Q: What does LDA give for CsCl-type AuZn (strained +3% in shear between [001] and [110])?
A: The electronic density of states near the Fermi level (within about 0.2 eV) is 0.229 states/eV per atom, the Fermi velocity averaged over the Fermi surface is 15.23 10⁵ m/s, the energy difference ΔE with respect to the unstrained lattice is 2.860 meV per atom and the shear stress component is 1.933 GPa.

Q: What does AM05 give for LaAu2 (P6/mmm)?
A: The electronic density of states near the Fermi level (within about 0.2 eV) is 0.807 states/eV per atom and the Fermi velocity averaged over the Fermi surface is 4.621 10⁵ m/s.

Q: What does PBEsol give for Ti2CoCu (P4/mmm) (-1% biaxial strain in the (100) plane)?
A: The electronic density of states near the Fermi level (within about 0.2 eV) is 1.283 states/eV per atom, the near-EF spin polarization is 2.13 % and the maximum site-projected spin moment is 0.564 μB.

Measurements on LaCrGe3 (P63/mmc) find an ordered moment of 1.22 μB (for Cr, by neutron diffraction).
Q: What does r2SCAN+rVV10 give for LaCrGe3 (P63/mmc)?
A: The electronic density of states near the Fermi level (within about 0.2 eV) is 0.391 states/eV per atom, the near-EF spin polarization is 39.93 % and the maximum site-projected spin moment is 2.453 μB.

Task: estimate the LDA result for HfTiSe4 (Cmmm) (+4.5% uniaxial strain along [100]).
Answer: electronic density of states near the Fermi level (within about 0.2 eV) 0.149 states/eV per atom, energy difference ΔE with respect to the unstrained lattice 21.45 meV per atom and uniaxial stress σ (positive in tension) 6.324 GPa

Experiment gives CoAl (Pm-3m) a Young's modulus of 300 GPa.
Task: estimate the r2SCAN result for B2 cobalt monoaluminide (Pm-3m).
Answer: electronic density of states near the Fermi level (within about 0.2 eV) 0.379 states/eV per atom, Fermi velocity averaged over the Fermi surface 3.442 10⁵ m/s, Hill-averaged shear modulus GH 118.4 GPa, Young's modulus (Voigt–Reuss–Hill average) 295.6 GPa, C11 295.2 GPa and C12 146.4 GPa

Q: What does PBE give for BaGe4 (I4/mmm)?
A: The electronic density of states near the Fermi level (within about 0.2 eV) is 0.420 states/eV per atom.

Task: estimate the PBE+D3 result for LiCuO2 (P3m1).
Answer: electronic density of states near the Fermi level (within about 0.2 eV) 1.055 states/eV per atom and Fermi velocity averaged over the Fermi surface 1.280 10⁵ m/s

In experiments on Pd3Fe (phase not stated), the ordered moment is 3 μB (for Fe).
Q: What does PBEsol give for Pd3Fe (I4/mmm)?
A: The electronic density of states near the Fermi level (within about 0.2 eV) is 0.748 states/eV per atom, the Fermi velocity averaged over the Fermi surface is 2.981 10⁵ m/s, the near-EF spin polarization is -43.29 % and the maximum site-projected spin moment is 3.203 μB.

Task: estimate the r2SCAN result for Y2PTe2O (P-3m1).
Answer: electronic density of states near the Fermi level (within about 0.2 eV) 0.517 states/eV per atom

Task: estimate the r2SCAN result for Ti2CuAl (P4/mmm) (+1% (001) biaxial strain, out-of-plane dimension fixed).
Answer: electronic density of states near the Fermi level (within about 0.2 eV) 0.949 states/eV per atom

Q: What does PBE+SOC give for β′-AgZn (Pm-3m) (under uniaxial strain of +2% in the [111] direction)?
A: The electronic density of states near the Fermi level (within about 0.2 eV) is 0.241 states/eV per atom and the Fermi velocity averaged over the Fermi surface is 14.68 10⁵ m/s.